Calculated properties

Compound	Space group	System	Theory	Remark	Result	expt.
ordered GeS0.2Se0.4Te0.4	R-3m	at 1 GPa	r2SCAN+rVV10	doubtful: the gap is so narrow that the bands may be crossed or inverted	calculated direct gap E_g,dir 0.191 eV	-
α-V2O5	Pmmn	+3% shear strain between [001] and [010]	DFT-HSE06	doubtful: it relaxed to a cell whose proportions differ from the given one's by over 8%	calculated direct gap E_g,dir 4.011 eV; E_strain 0.815 meV/atom; shearing stress (τ) 0.636 GPa	unstrained V2O5 (Pmmn): smallest direct gap = 2.3 eV (powder, diffuse reflectance)
Hf2TiSiO8	P2/m	at 9 GPa	GLLB-SC	-	calculated direct gap E_g,dir 4.428 eV	-
ordered Mg0.5Zn0.5PbTe2	Pmm2	on the lattice of MgCd2ZnTe4	DFT-HSE06	doubtful: the cells may differ in a second way, such as a distortion that only some of them made, so their differences needn't come from the stated change	calculated direct gap E_g,dir 0.719 eV	-
Pb2CdSnS4	P4mm	+0.5% biaxial strain in the (001) plane	LAK	-	calculated direct gap E_g,dir 0.460 eV	-
alpha-N	Pa-3	started as P213	evGW@r2SCAN	-	calculated direct gap E_g,dir 15.27 eV	N2 (Pa-3): optical gap = 8.5 eV (film, 6 K, VUV absorption)
Sn2O3H2	R-3	-	DFT (LDA)	-	calculated direct gap E_g,dir 0.487 eV	-
Nb2Re2S7Te	Pm	+0.5% uniaxial strain along [010]	HISS	-	calculated direct gap E_g,dir 1.656 eV; orientationally averaged effective hole mass (harmonic average) 4.612 m_0	-
AsCl3	R-3	at 3 GPa	GW (G0W0@PBEsol)	-	calculated direct gap E_g,dir 5.279 eV	-
GeBiSbTe4	-	two-dimensional crystal, +2.4% biaxial strain in its plane	GW (G0W0@PBE)	-	calculated direct gap E_g,dir 0.771 eV	-
Na2AlH5	P4/mmm	-	mBEEF	-	calculated direct gap E_g,dir 2.934 eV	-
C3H6N10O3	P1	at 8 GPa	HSE06+D3(BJ)	-	calculated direct gap E_g,dir 2.515 eV; orientationally averaged effective hole mass (harmonic average) 1.570 m_0	-
LiNbOsSn	F-43m	-	DFT-HSE06	-	calculated direct gap E_g,dir 1.945 eV; orientationally averaged effective hole mass (harmonic average) 0.449 m_0	-
PbTi3O7	P21/m	+3% uniaxial strain along [010]	DFT-HSE06	-	calculated direct gap E_g,dir 3.638 eV	-
W2MoSe6	P-6m2	-0.75% biaxial strain in the (0001) plane	GFN1-xTB (tight binding)	doubtful: it relaxed to a cell whose proportions differ from the given one's by over 8%	calculated direct gap E_g,dir 1.402 eV	-
ordered In0.25Ga0.75P0.5Sb0.5	Cmm2	-	B3PW91	-	calculated direct gap E_g,dir 0.814 eV	-
Ge6TeSe3S2	P1	-1% biaxial strain in the (001) plane	DFT-HSE06	-	calculated direct gap E_g,dir 0.348 eV	-
Ca3In3Sn2VO14	P321	-	DD-r2SCANH	-	calculated direct gap E_g,dir 3.728 eV; median of the energy distribution of optical transitions 9.627 eV	-
TaVO5	Pmc21	+4.5% biaxial strain in the (001) plane	DFT (LDA)	-	calculated direct gap E_g,dir 1.558 eV	-
HfPtO4	Cmmm	-	GW (G0W0@r2SCAN)	-	calculated direct gap E_g,dir 2.178 eV	-
PbZrO3	P21/m	+2.4% uniaxial strain along [010]	DFT-HSE06	-	calculated direct gap E_g,dir 4.253 eV; E_strain 3.231 meV/atom; applied uniaxial stress (σ > 0 for tension) 2.997 GPa	-
C2I4O2Pt2	C2/c	-2.25% biaxial strain in the (001) plane	HSE06+D3(BJ)	-	calculated direct gap E_g,dir 2.610 eV	-
RbKMg2BiSb	Aem2	-	DFT-HSE06	-	calculated direct gap E_g,dir 1.358 eV	-
Be2SnPbAs4	I-4	-	DFT-HSE06	-	calculated direct gap E_g,dir 0.870 eV	-
ScIn2BN4	R3m	-	DFT-r2SCAN	-	calculated direct gap E_g,dir 0.864 eV	-
Zn3Si2GeP6	C2	-	DFT-r2SCAN	-	calculated direct gap E_g,dir 0.973 eV	-
ordered MgSnTe0.25S0.25Se1.5	Cm	-	DFT-HSE06	-	calculated direct gap E_g,dir 1.058 eV	-
In2Al4As5Sb	P3m1	-	DFT (LDA)	-	calculated direct gap E_g,dir 0.288 eV	-
Ag3Zn2F7	I4/mmm	at 16 GPa	LMBJ	-	calculated direct gap E_g,dir 4.279 eV	-
C3H9ClSi	P21/m	at 4 GPa	DD-r2SCANH	-	calculated direct gap E_g,dir 9.632 eV	-
Mg2SnCdSe4	C2/m	-0.75% biaxial strain in the (010) plane	DFT-HSE06	-	calculated direct gap E_g,dir 2.150 eV; E_strain 0.994 meV/atom; mean in-plane stress (negative in compression) -0.882 GPa	-
ordered InTe0.5Se0.5	P63mc	-	HSE06+D3	-	calculated direct gap E_g,dir 0.945 eV	-